Computed values

formula  space group  system  measured  functional  remark  result
Si2TiZr  Pmn21  at 7.5 GPa  -  DFT (PBE)  -  density of states within about 0.2 eV of the Fermi level 0.293 states/eV per atom
2H delafossite silver aluminium oxide  -  +1% (0001) biaxial strain  -  PBE+D3(BJ)  -  energy relative to the unstrained cell 2.492 meV/atom; mean in-plane stress, positive in tension 3.428 GPa
Cr2SeTe  P-6m2  -  -  MACE-MPA-0 (machine-learned potential)  -  volume 21.3 Å³/atom
Ba2S6TiZr  P-3m1  -  -  PET-OMat-S (machine-learned potential)  -  volume 24.9 Å³/atom
Mn (elemental manganese)  Fm-3m  -  Mn (I-43m): volume = 12.20 Å³/atom (diffraction)  DFT (PBEsol)  -  volume 10.4 Å³/atom
InGaAlAs3  P3m1  -  -  DFT (PBEsol)  -  elastic Debye temperature 304.2 K
W  Im-3m  -  shear modulus = 160.6 GPa (bcc), Young's modulus = 407 GPa (bcc, 298 K), C11 = 501 GPa (bcc), C12 = 198 GPa (bcc, single crystal, 298 K)  SCAN  -  density of states within about 0.2 eV of the Fermi level 0.408 states/eV per atom; mean Fermi velocity 9.072 10⁵ m/s; shear modulus (Hill average) 156.0 GPa; Young's modulus (Hill average) 406.2 GPa; elastic constant C11 588.6 GPa; elastic constant C12 219.7 GPa
HfTiO4 (hafnium titanate)  P-421m  -  -  DFT (r2SCAN)  doubtful  mean electron effective mass 3.92 m_e